| compound | symmetry | case | method | remark | result | expt. |
|---|---|---|---|---|---|---|
| AlNbO4 | I41md | - | HSE06 | - | theoretical largest eigenvalue gap in the neighborhood of the Fermi level 3.751 eV; theoretical HOMO-LUMO gap 3.751 eV | - |
| Ga₂BP₃ | P3m1, No. 156 | - | r2SCAN | - | theoretical largest eigenvalue gap in the neighborhood of the Fermi level 1.131 eV; theoretical HOMO-LUMO gap 1.131 eV | - |
| Mg₂Cd₃S₄Te | I-4m2, No. 119 | Ag_Cd center (next to 4 S), substitution level 1/15 | HSE06 | doubtful: the k-mesh, or the interpolation on it, may be too coarse | theoretical largest eigenvalue gap in the neighborhood of the Fermi level 1.597 eV; net spin magnetisation per cell 1 μB | - |
| Te₂O₃F₂ | P-1, No. 2 | Se_O center (site 3 of 3), substitution level 1/12 | HISS | - | theoretical largest eigenvalue gap in the neighborhood of the Fermi level 4.249 eV; theoretical HOMO-LUMO gap 4.249 eV | - |
| lutetium fluoride | Pm-3m, No. 221 | neutral Fᵢ center, 32-atom simulation cell | DD-r²SCANH | doubtful | theoretical largest eigenvalue gap in the neighborhood of the Fermi level 8.512 eV | - |
| InGaAl₄Sb₆ | P1, No. 1 | - | HSE06 | - | theoretical largest eigenvalue gap in the neighborhood of the Fermi level 1.245 eV; theoretical HOMO-LUMO gap 1.245 eV | - |
| monazite-type lanthanum arsenate | - | Ge_As center, substitution level 1/4 | BEEF-vdW | - | theoretical largest eigenvalue gap in the neighborhood of the Fermi level 3.920 eV; theoretical HOMO-LUMO gap 0.525 eV | - |
| trirutile magnesium tantalate | - | P_O center (site 2 of 2), substitution level 1/24 | HSE06 | - | theoretical largest eigenvalue gap in the neighborhood of the Fermi level 1.936 eV; theoretical HOMO-LUMO gap 1.936 eV; net spin magnetisation per cell 1 μB; largest on-site spin moment 0.469 μB | MgTa2O6 (P42/mnm): optical gap = 4.28 eV (at an unstated temperature, from the absorption edge in transmission, on a single crystal) |